r2SCAN gives O4 Rh1 V1 (Cmcm) a magnetic moment per atom of 0.00 μB/atom. HSE06 gives C1 N2 Pb1 (R-3m) a calculated band-gap energy of 1.83 eV. r2SCAN gives Cu1 In1 S2 (P2/m) a V/N of 22.0 A^3/atom. In the lab, Cu1 In1 S2 (I-42d) shows a volume of 21.04 Å³/atom (diffraction). HSE06 fit to orders predicts that Mo2 O6 W1 (P-31m) (transition: Néel) has a MFA antiferromagnetic ordering temperature T_N by total-energy mapping with the HSE06 hybrid functional of 2632 K, a Curie–Weiss temperature Θ_CW from a spin-model fit to HSE06 energies of magnetic orders of -3055 K, a magnon bandwidth from HSE06 energy mapping of 448 meV and a spin-wave velocity (HSE06, total-energy mapping) of 147.1 km/s. HSE06 gives As1 In3 S3 (Cm) an electron Fermi-surface complexity factor calculated with the HSE06 hybrid functional of 1, a m_e* (HSE06, lightest direction) of 0.14 m_0, a m_e* (HSE06, heaviest direction) of 0.22 m_0, a smallest HSE06 direct gap between the first and second conduction bands near the band edge of 1.05 eV, an assured electron complexity factor (HSE06) of 1 and an assured DOS mass m_d* for electrons from HSE06 of 0.16 m_0. r²SCAN+rVV10 predicts that the (100) Hg1 I3 Sb1 Zn2 surface (Pmm2) has a specific surface energy of 0.21 J m⁻². linear response in r²SCAN predicts that La4PtGa12 (Im-3m) has an electron-phonon coupling constant of 0.38. r²SCAN+rVV10 predicts that the (10-14) Mg1 Se1 Te1 Zn1 surface (R3m) has a specific surface energy of 0.68 J m⁻². r²SCAN, quasi-harmonic to first order gives Ca4 O9 Ta2 (P-3c1) a mean linear thermal expansion coefficient at 300 K from r2SCAN of 8.0 ppm/°C, a mean α_L (r²SCAN, 300–1000 K) of 9.4 ppm/°C, a r2SCAN-calculated mean Grüneisen constant at 300 K of 1.24 and a thermal pressure coefficient αK_T at 300 K calculated with r²SCAN of 2.97 MPa/K. GW (G0W0 from r²SCAN) predicts that Be2 Mg1 S3 (Cmc21) has a calculated band-gap energy of 5.90 eV. PBEsol predicts that the (001) Au6 Cd1 Y2 surface (I4/mmm) has a specific surface energy of 1.04 J m⁻². r²SCAN+rVV10 gives the (201) surface of Ca2MgTe3 (P2/m) a specific surface energy of 0.40 J m⁻². r²SCAN+U predicts that F2 Mn1 Ni1 O2 (P2/c) has a shear modulus G of 77 GPa and an E of 197 GPa. r2SCAN predicts that Ga1 Na1 Sn2 (Pna21) has a magnetic moment per atom of 0.00 μB/atom. AMSET without the carriers' screening of phonons (r²SCAN's bands fitted to HSE06's, with spin-orbit coupling) predicts that Ga12 Hg1 P4 Rb4 Sb6 (I-43m) (temperature: 900, bands: hse06, carriers: electrons, doping: 19) has an AMSET-predicted Seebeck coefficient α at 900 K for 10¹⁹ cm⁻³ electron doping of -456 uV/K, an AMSET power factor at 900 K and optimal electron doping of 64.5 μW/(cm K²), a maximum n-type power factor along the best axis at 900 K (AMSET) of 64.5 μW/(cm K²), a ratio of the maximum n-type power factor along the best axis to the worst-axis power factor at the same carrier concentration (AMSET, 900 K) of 1.0 and a peak dimensionless figure of merit for electron carriers at 900 K with an assumed phonon thermal conductivity κ_ph of 2.20. r²SCAN+rVV10 predicts that the (01-12) I5 Nb3 Te3 Ti1 surface (R3m) has a specific surface energy of 0.36 J m⁻². r²SCAN+rVV10 predicts that O6 Se1 Si3 (Cm) has a magnetic moment per atom of 0.00 μB/atom. r2SCAN gives As1 Cd1 In1 Mg1 Se2 (R3m) a magnetic moment per atom of 0.00 μB/atom. r²SCAN, from the Fermi surface predicts that B1 Zr1 (R-3m) has a ⟨ω_p⟩ of 3.73 eV. r2SCAN predicts that YAG (Y3Al5O12) (Ia-3d) has a ρ of 4.55 g cm⁻³, an energy relative to competing phases of -21 meV/atom and a cohesive energy of 6.80 eV per atom. Measurements on it find a density of 4.55 g/cm³ (cubic, synthetic). r2SCAN predicts that Ag2CdGeS4 (Pna21) has a formation energy of -0.45 eV per atom. rev-vdW-DF2 predicts that Cs6 Ge2 Pd1 S8 (P-1) has a V/N of 32.7 A^3/atom. HSE06 predicts that H3 Ni1 Y1 (Cmcm) has a calculated band-gap energy of 0.00 eV. r²SCAN+rVV10 predicts that N4 Nb1 Ta2 (I4/mmm) has a shear modulus G of 199 GPa and an E of 494 GPa. r²SCAN+U predicts that Lu1 Mo1 O4 (C2/c) has a calculated minimum direct band gap of 1.29 eV. r²SCAN+U gives Sm2Mn2O7 (Fd-3m) a formation energy of -2.83 eV per atom. r²SCAN+rVV10 gives Bi2 Si1 Te4 (R-3m) a shear modulus G of 23 GPa and an E of 55 GPa. r²SCAN+rVV10 predicts that Cl1 O1 Sb1 (R-3) has a ρ of 4.01 g cm⁻³, an energy relative to competing phases of 37 meV/atom and a cohesive energy of 3.62 eV per atom. Experiment gives Cl1 O1 Sb1 (P21/c) a density of 4.31 g/cm³. r²SCAN+rVV10 predicts that 2H-WTe2 has a ρ of 9.19 g cm⁻³ and a cohesive energy of 4.54 eV per atom. As measured, WTe2 (orthorhombic, Pmn21) has a density of 9.43 g/cm³ (298 K). r2SCAN predicts that the (113) Hf1 O6 Ti2 surface (Pbcn) has a specific surface energy of 1.25 J m⁻². r²SCAN+rVV10 predicts that Nb2 Ti1 (P-3m1) (nonmagnetic calculation) has a V/N of 17.6 A^3/atom. r2SCAN gives Al2 Cd1 S4 (Cmcm) a formation energy of -1.12 eV per atom.